| crystal | space group | system | functional | remark | result | experiment |
|---|---|---|---|---|---|---|
| Ga3N2P | I-4m2 | - | N12 | doubtful: the gap is so narrow that the bands may be crossed or inverted | calculated E_g^dir 0.284 eV | - |
| InB3N4 | P-43m | at 12 GPa | GFN1-xTB (tight binding) | - | calculated E_g^dir 4.374 eV | - |
| Rb₂NaLiSe₂ | P4̄m2, No. 115 | in the Cs₂NaLiSe₂ lattice | evGW@r²SCAN | - | calculated E_g^dir 4.325 eV | - |
| Zr3GeO8 | I-42m | +1.5% shear strain between [001] and [110] | HSE | - | calculated E_g^dir 5.924 eV | - |
| hexagonal CdS | - | under biaxial strain of +0.5% in the (112̄0) plane | HSE | - | calculated E_g^dir 2.110 eV | unstrained CdS (hexagonal, P63mc): band gap = 2.42 eV |
| wurtzite-derived Mg₂PN₃ | - | +2% biaxial (100) strain at constant perpendicular cell length | DD-r²SCANH | - | calculated E_g^dir 6.656 eV | - |
| Al₂B₃N₄P | Imm2, No. 44 | - | TASK | - | calculated E_g^dir 1.706 eV | - |
| MgZnSSe | R3m, No. 160 | under biaxial strain of +3% in the (101̄0) plane | GGA-PBEsol | - | calculated E_g^dir 1.258 eV | - |
| Tl2ZrF6 | P-3m1 | at 7.5 GPa | SOGGA | - | calculated E_g^dir 4.618 eV | - |
| AlCl₂I | C2/m, No. 12 | in the GaCl₂I lattice | HSE06+D3 | - | calculated E_g^dir 5.048 eV | - |
| Al₂NP | Pmn2₁, No. 31 | under biaxial strain of +3% in the (001) plane | evGW0@r²SCAN | - | calculated E_g^dir 1.498 eV | - |
| BeMg₄Se₅ | I4̄, No. 82 | in the BeCd₄Se₅ lattice | HSE | - | calculated E_g^dir 3.404 eV | - |
| Ba₃SSe₂ | Immm, No. 71 | - | TASK | - | calculated E_g^dir 3.712 eV | - |
| TlIn₃H₄Te₄ | P1, No. 1 | - | vdW-DF-cx | - | calculated E_g^dir 0.946 eV | - |
| BaCa4Te5 | C2/m | -3% biaxial strain in the (001) plane | LDA | - | calculated E_g^dir 1.746 eV | - |
| Zr₂TiPt₃GeSi₂ | Imm2, No. 44 | - | TASK | - | calculated E_g^dir 1.726 eV | - |
| HgZnSeS | Cc, No. 9 | +2.4% uniaxial strain parallel to [010] | GGA-PBEsol | - | calculated E_g^dir 0.156 eV | - |
| MgGa₂Se₄ | I4̄2m, No. 121 | in the MgAl₂Se₄ lattice | GW (G0W0@HSE06) | - | calculated E_g^dir 2.790 eV | unstrained MgGa2Se4 (defect chalcopyrite-like, tetragonal, I-4): band gap = 2.96 eV (powder, 300 K, UV-Vis-NIR diffuse reflectance) |
| YCoH₆ | R3̄m, No. 166 | - | HSE | - | calculated E_g^dir 3.487 eV; harmonic average of the effective mass of holes over crystal directions 0.330 m0; G_H 56.73 GPa; Young's modulus E in the Hill approximation 139.4 GPa; second-order elastic constant C11 190.5 GPa; second-order elastic constant C12 47.02 GPa | - |
| CaCu₂O₄ | I4₁/a, No. 88 | - | r²SCAN0 | - | calculated E_g^dir 3.194 eV | - |
| LiSi₂P₃ | Imm2, No. 44 | under +2.25% shear between [001] and [100] | rev-vdW-DF2 | - | calculated E_g^dir 0.318 eV | - |
| Li2TlAsTe4 | I-42m | - | MVS | - | calculated E_g^dir 0.826 eV | - |
| In₂S₃ | C2/m, No. 12 | - | AM05 | - | calculated E_g^dir 0.997 eV | In2S3 (β, I41/amd): smallest direct gap = 2.03 eV (300 K, optical) |
| Li3YSc2S3Te3 | P31m | +1.6% biaxial strain in the (10-10) plane, other dimensions held | GLLB-SC | - | calculated E_g^dir 2.788 eV | - |